CrB4 (chromium tetraboride) (space group Immm), ε_[100] = +0.8%, uniaxial by revTPSS → density of states within about 0.2 eV of the Fermi level 0.116 states/eV per atom
Rb-K-Zn-Sn compound RbKZnSn (space group P21/m), (001) plane strained biaxially by +2.4% by PBEsol → volume 36.8 Å³ per atom
Cd2SiS4 (space group I-42m), +3% uniaxial strain along [100] by PBEsol → volume 24.2 Å³ per atom
NbW3MoC5 (space group P3m1) by PET-OMat-S (machine-learned potential) (remark: without LO-TO splitting) → top optical phonon 733 cm⁻¹
MgZn3S3Te (space group P3m1) by r2SCAN+rVV10 → energy of formation -1.01 eV per atom
ordered PbGe0.5Sn0.5 (space group Pmm2), at 3 gigapascals by HSE06 → computed band gap 0.00 eV
PCl3 (phosphorus trichloride) (space group P63), at 1.5 gigapascals by HSE06+D3 → computed band gap 4.90 eV
ferroelectric lithium niobate (space group R3c), sheared by +1.2% between the [0001] and [1-100] axes by r2SCAN → lowest optical phonon at the zone centre (negative if imaginary) 155.0 cm⁻¹, mean electronic relative permittivity 4.898, long-wavelength refractive index (mean over directions) 2.213 [experiment: unstrained LiNbO3 (R3c): electronic permittivity 4.5 (single crystal, at 1060 nm, square of refractive index at 1.06 um), refractive index 2.29 (at 633 nm, zero field)]
Sr2CuZn (space group R3m), +2.4% uniaxial strain along [11-20] by PET-MAD-S 1.6 (machine-learned potential) → volume 33.4 Å³ per atom
La-In-Ga compound LaInGa (space group P3m1) by PBEsol → elastic Debye temperature 266.8 K
Rb2H2S (space group C2/c) by evGW0@r2SCAN → computed band gap 5.69 eV
Mg-Co-Zn-Cu compound Mg2CoZn2Cu (space group C2/m) by r2SCAN → volume 14.4 Å³ per atom
CaBiS2Br (space group C2/m), (010) plane strained biaxially by +3% by PBEsol → static permittivity 19.6
SiH4 (silane) (space group C2/c), at 8 gigapascals by rVV10 (remark: without LO-TO splitting) → top optical phonon 2277 cm⁻¹
cesium palladium fluoride Cs2PdF6 (space group P-3m1) by r2SCAN → lowest optical phonon at the zone centre (negative if imaginary) 57.65 cm⁻¹, mean electronic relative permittivity 2.538, long-wavelength refractive index (mean over directions) 1.593, birefringence (extraordinary less ordinary index) -0.035
In5Al3Sb8 (space group Cm) by HSE06 → lowest optical phonon at the zone centre (negative if imaginary) 32.94 cm⁻¹
zinc silicide Zn2Si (space group Fm-3m), (001) plane strained biaxially by -2% by HSE12s (remark: without LO-TO splitting) → top optical phonon 244 cm⁻¹
Mo-Ru-Co compound MoRu4Co (space group R3), (0001) plane strained biaxially by +0.8% by r2SCAN+rVV10 → volume 13.3 Å³ per atom
AgSeO3 (space group P21/m) by MACE-MPA-0 (machine-learned potential) → lowest optical phonon at the zone centre (negative if imaginary) -171.6 cm⁻¹
scandium gallium nitride Sc2GaN3 (space group Pmmm), in the unit cell of Sc2InN3 by RS-DDH → computed band gap 1.36 eV
barium iridium rhodium oxide BaIrRhO6 (space group P312), ε_[0001] = -0.5%, uniaxial by HSE06 (remark: doubtful) → computed smallest direct gap 0.712 eV
NaIO3 (space group R3m) by PBEsol → volume 17.0 Å³ per atom [experiment: NaIO3 (Pna21): volume 14.94 Å³/atom (diffraction)]
CdPb2S3 (space group Immm), +1.6% biaxial strain in the (001) plane by PBEsol → volume 24.2 Å³ per atom
SrCaTi2O6 (space group Pmc21) by r2SCAN+rVV10 → energy of formation -3.51 eV per atom